Simulation summary

cubic Cd2ScSbO6 (Fm-3m) by MACE-MPA-0 (machine-learned potential) → cell volume per atom 13.0 Å^3/atom
rhombohedral ordered AlAs0.2Sb0.8 (R3m) by DFT (PBEsol) → cell volume per atom 28.0 Å^3/atom
orthorhombic GeSc2SeTe3 (Imm2), (100) biaxial strain, ε = -1.5% by DFT (PBEsol) → cell volume per atom 26.1 Å^3/atom
monoclinic ordered AlSe0.625S0.375 (Pm), (001) biaxial strain, ε = +1.6% by PET-OMat-S+D3(BJ) (machine-learned potential) → cell volume per atom 24.0 Å^3/atom
orthorhombic Au-Ag-Sn compound Au5AgSn2 (Amm2), 5 GPa by SevenNet-0 (machine-learned potential) → cell volume per atom 18.8 Å^3/atom
MgCdZnO3 (P21) by r2SCAN meta-GGA → cell volume per atom 13.1 Å^3/atom
monoclinic In4N3F3 (C2) by DFT (PBEsol) → cell volume per atom 14.0 Å^3/atom
W4SSe7 (P3m1), -2% biaxial strain in the (0001) plane by GFN1-xTB (tight binding) → cell volume per atom 18.0 Å^3/atom
Sc2InY2N5 (Immm) by DFT (PBEsol) → cell volume per atom 12.8 Å^3/atom
rhombohedral ordered Cd0.4Zn0.6O (R3m) by CHGNet 0.3.0+D3(BJ) (machine-learned potential) → cell volume per atom 13.9 Å^3/atom
cubic tantalum telluride (TaTe2) (Pa-3) by DFT-LDA → cell volume per atom 25.8 Å^3/atom; vs observed: TaTe2 (C2/m): volume 26.32 Å³/atom (diffraction)
trigonal titanium oxide (TiO2) (P3221), (0001) biaxial strain, ε = +1.6% by rev-vdW-DF2 → cell volume per atom 20.2 Å^3/atom; vs observed: unstrained TiO2 (P42/mnm): volume 10.39 Å³/atom (diffraction)